Compound, Space group, Case, Method, Remark, Result, experiment
Li2Lu2Pd2PbSi, R3m, -, HSE06, -, formation energy from the elements -0.76 eV per atom, -
Ti2VMoC4, C2/m, -, PBEsol, -, Debye temperature from elastic constants 910.4 K, -
HfCo2NiSi5, P3m1, uniaxial [0001] strain of -1.6%, SOGGA, -, volume 13.6 Å3/atom, -
ZnHF, Pmn21, on the lattice of MgHF, TASK, -, reciprocal of the direction-averaged inverse hole effective mass 0.651 m_e; optical transition energy (median) 8.272 eV, -
HgSn4S2Te3, I4/mmm, -, PET-OMat-S (machine-learned potential), -, volume 29.9 Å3/atom, -
Ba2AuN, Cmcm, -, vdW-DF3-opt2, -, volume 27.0 Å3/atom, -
ZrIr2Pt, P4/mmm, -, PBEsol, -, Debye temperature from elastic constants 403.7 K, -
TiCo2CuAlGa, Amm2, -, PET-OMat-S (machine-learned potential), -, total energy with respect to the Pmm2 configuration with 50% unlike-atom pairs 4.094 meV atom⁻¹, -
RbGeO, I4/mmm, -, MACE-MPA-0 (machine-learned potential), doubtful: it relaxed to a cell whose proportions differ from the given one's by over 8%, formation energy from the elements -0.94 eV per atom, -
wurtz-stannite AgCd2GaS4, -, -, r2SCAN, -, lattice constant a 8.178 Å; unit cell dimension b 6.932 Å; lattice parameter c 6.638 Å; theoretical density 4.683 g/cm³; average nearest-neighbor distance 2.381 Å, "a = 8.139, b = 6.939, c = 6.601 Å (on the paper's own axes), density 4.726 g/cm³ (orthorhombic, X-ray density)"
Mg2Hg2Zn3CdS8, Pm, -, HSE06, -, computed smallest valence-to-conduction band gap at the same k-point 1.972 eV; optical transition energy (median) 7.096 eV, -
C10H22MgN4O16P4, P-1, at 2 GPa, rVV10, doubtful, me* 6.56 m_e, -
AgGa3As2Te2, P-4m2, -, PET-MAD-S 1.6 (machine-learned potential), -, bulk elastic modulus 53 GPa, -
CdLa2MnO6, R-3, -, r2SCAN+rVV10, -, computed energy gap 2.59 eV, -
Sr4Zr3O10, I4/mmm, -, SevenNet-l3i5+D3(BJ) (machine-learned potential), -, formation energy from the elements -3.23 eV per atom, -
Ba2LaNbO6, C2/m, -, r2SCAN, -, formation energy from the elements -3.36 eV per atom, -
InGaPAs, Pmn21, -, MACE-MPA-0 (machine-learned potential), -, wavenumber of the lowest-lying optical phonon at the Brillouin zone centre (negative if imaginary) 63.43 1/cm, -
PuNi5, P6/mmm, -, PBEsol, -, volume 12.9 Å3/atom, volume 13.62 Å³/atom (diffraction)
Sc2S2Te, Immm, "(001) in-plane biaxial strain of +3%, no out-of-plane cell relaxation", TASK, -, computed energy gap 1.86 eV, -
SrCaSn4, P2/m, -, PBEsol, -, formation energy from the elements -0.51 eV per atom, -
Li10Zn4O9, P42/nmc, +1% isotropic strain within the (001) plane, r2SCAN, -, computed smallest valence-to-conduction band gap at the same k-point 2.905 eV, -
ZrCoGe2, P4/nmm, -, LDA, -, DOS within ~0.2 eV of EF 0.541 states/eV per atom, -
Fe8Ag, I4/mmm, -2.4% isotropic strain within the (001) plane, PBEsol, -, lattice strain perpendicular to the (001) planes 3.804 %, -
Mg2Hg2SeTe3, P3m1, -, MACE-MPA-0 (machine-learned potential), without LO-TO splitting, highest Γ-point phonon frequency 246 1/cm, -